Computed values

1. trigonal Y3PS2 (P-3m1): PET-OMat-S (machine-learned potential) mean atomic volume 21.7 Å³/atom
2. cubic ZrNiCuAl (F-43m), Au(Cu) center, site fraction 1/8: rev-vdW-DF2 (remark: doubtful: it includes the strain energy of another functional's geometry) substitution energy E_sub -0.01 eV
3. orthorhombic Y2FePt3Si4 (C222), La(Y) center, site fraction 1/6: TASK density of states within about 0.4 eV of the Fermi energy 0.353 states/eV per atom
4. (0 1 0)-oriented monoclinic SnGeSeTe surface (Cc), slab thickness = 12.6 Å: LDA (remark: doubtful: it includes the strain energy of another functional's geometry) surface energy 0.42 J/m²
5. WSeS (Cm): rev-vdW-DF2 G_H 37.21 GPa, isotropic Young's modulus in the Voigt–Reuss–Hill (VRH) scheme 90.54 GPa, ΔE_mix vs. R3m WS2 and R3m WSe2 0.849 meV/atom, Poisson's ratio ν_H in the Hill approximation 0.217
6. (11-20)-oriented rhombohedral ordered Mg0.4Cd0.6Te surface (R3m), slab thickness = 9.2 Å: PBEsol surface energy 0.30 J/m²
7. CdIn2SeTe3 (P1): DD-RSH-CAM calculated largest energy gap near the Fermi level 1.826 eV, calculated energy of the lowest unoccupied state relative to the highest occupied state 1.826 eV
8. rock-salt CdS, vanadium substitutional on Cd, 12.5% V doping: r²SCAN M_tot per cell 2.962 μ_B, maximum local spin moment 2.633 μ_B
9. orthorhombic MoP2 (Cmc2_1): r²SCAN cell length a 3.160 Å, unit-cell parameter b 11.20 Å, lattice constant c 5.005 Å [measured: a = 3.145, b = 11.184, c = 4.984 Å (X-ray powder diffraction, on the paper's own axes)]
10. Y2ZrZn3 (P-3m1), (10-10) surface, 16.8 Å film: HSE06 WF 3.10 eV
11. orthorhombic NaUO3 (Pnma), N(O) center (4-fold site), site fraction 1/24: HSE06 (remark: doubtful) calculated largest energy gap near the Fermi level 1.676 eV
12. fergusonite LuNbO4 (C2/c), Ca(Lu) center, site fraction 1/4: PBEsol (remark: doubtful: the moment doesn't fit the electron count, so bands are partly filled on this k-mesh) M_tot per cell 0.549 μ_B, maximum local spin moment 0.042 μ_B